[DFT (PBEsol)] C4Li3Ru [Immm]: lowest optical phonon frequency at Γ (imaginary shown as negative) = 167.7 cm^-1
[GFN1-xTB (tight binding)] ZrSe2 [Fm-3m]: DOS within ~0.2 eV of EF = 1.092 states/eV per atom, ⟨vF⟩ = 1.322 10⁵ m/s, ΔE (vs. P42/nmc phase) = 29.06 meV/atom
[PBE0@PBE] Y2O3 (yttrium(III) oxide) [R-3c]: calculated Eg = 6.9 eV; vs measured: Y2O3 (cubic, Ia-3): band gap 5.6 eV
[HSE03] Cr2F5 (dichromium pentafluoride) [C2/c], collinear AFM, moments changing sign from one (110) plane to the next: calculated minimum direct band gap = 2.487 eV, largest single-site spin moment (m_max) = 3.752 μB; vs measured: Cr2F5 (C2/c): ordered moment 3.59 μB (for Cr, the larger of two sites', assigned to Cr²⁺, at 2 K, by neutron diffraction, on a powder)
[PET-OMat-S (machine-learned potential)] HfN3Ti2 [C2/c]: G_VRH = 136.6 GPa, polycrystalline Young's modulus (Hill) = 347.4 GPa, highest Γ-point phonon frequency of the simulation cell = 635.4 cm^-1, energy relative to the Immm ordering = 2.797 meV/atom, Poisson's ratio from the Hill-averaged bulk and shear moduli = 0.272, longitudinal acoustic velocity (polycrystalline average) = 7.192 km s⁻¹
[revTPSS] C3GeSi4 [P-43m] (remark: doubtful: it includes the strain energy of another functional's geometry): formation energy = 0.1 eV atom⁻¹
[DFT-LDA] IrNi [R-3m]: DOS within ~0.4 eV of EF = 1.477 states/eV per atom
[revTPSS] Ag3Sb [Pm-3m], at 5 GPa: DOS within ~0.2 eV of EF = 0.276 states/eV per atom
[PBE+D3(BJ)] trigonal elemental selenium [P3221], +3% strain applied along the [11-20] axis: total energy per atom referenced to zero strain = 1.219 meV/atom, axial stress under uniaxial loading (tensile positive) = 0.544 GPa
[PET-OMat-S+D3(BJ) (machine-learned potential)] Sb2Te3 [Pnma], +1% biaxial strain in the (100) plane: total energy per atom referenced to zero strain = 1.146 meV/atom, avg. in-plane stress (+ = tension) = 0.575 GPa
[HSE06@PBE] GeSe, sheet, +2.25% uniaxial strain along a shortest lattice vector, other dimensions held: calculated Eg = 1.3 eV
[DFT-LDA] MgI2 [R-3m], +3% biaxial strain in the (0001) plane: V/N = 34 Å³/atom; vs measured: unstrained MgI2 (P-3m1): volume 34.18 Å³/atom (150 K, diffraction)
[GFN1-xTB (tight binding)] AlB3N2P2 [Amm2] (remark: doubtful: it relaxed to a cell whose proportions differ from the given one's by over 8%): lowest optical phonon frequency at Γ (imaginary shown as negative) = -430.6 cm^-1
[vdW-DF] NbSe3TeW [P3m1], -2% equibiaxial strain in (0001): DOS within ~0.2 eV of EF = 0.513 states/eV per atom
[DFT (PBEsol)] AsO8PY2 [I-42d] (remark: doubtful): mh* (harmonic average over directions) = 3.711 m0
[rev-vdW-DF2] PtS2Se2Ti [P3m1], cell parameters taken from SnPtS2Se2: average nearest-neighbor distance = 2.496 Å, Ti-site bond length averaged over the 6 nearest neighbours = 2.551 Å
[vdW-DF-cx] Cl6CsCu2Li [I-4m2], at 1.5 GPa (remark: doubtful): V/N = 22 Å³/atom
[DFT-LDA] moganite (silicon dioxide), +1% strain applied along the [001] axis: calculated minimum direct band gap = 5.887 eV; vs measured: unstrained SiO2 (P42/mnm): optical gap 8.75 eV (single crystal, 290 K, optical absorption threshold)
[PET-OMat-S (machine-learned potential)] Be2SSeTe2Zn2 [P3m1] (remark: without LO-TO splitting): highest phonon wavenumber at q = 0 (without LO–TO splitting) = 489 cm^-1
[DFT (PBE)] In2GaP3 [Imm2]: V/N = 24 Å³/atom
[DFT (PBEsol)] CoPt3Ni2 [C2/m], -0.75% biaxial strain in the (001) plane: unit cell dimension a = 8.487 Å, lattice parameter b = 2.654 Å, c = 7.526 Å, density = 16.32 g cm⁻³, average nearest-neighbor distance = 2.583 Å, minimum first-shell distance around Pt = 2.575 Å
[GW (G0W0 from LDA)] cubic strontium titanium oxide, -1% equibiaxial strain in (001): calculated Eg = 3.5 eV; vs measured: unstrained SrTiO3 (cubic perovskite, Pm-3m): band gap 3.25 eV
[PET-OMAD-S (machine-learned potential)] CuAu-ordered GaInSb2 [P-4m2]: speed of sound (shear waves, polycrystal) = 2.007 km s⁻¹, Debye characteristic temperature from elastic data = 210.6 K
[PBE+D3] wurtzite gallium(III) nitride, +2% equibiaxial strain in (0001): mean high-frequency relative permittivity = 6.248, orientationally averaged refractive index in the long-wavelength limit = 2.499; vs measured: unstrained GaN (hexagonal, P63mc): electronic permittivity 5.35 (298 K); unstrained GaN (wurtzite, P63mc): refractive index 2.5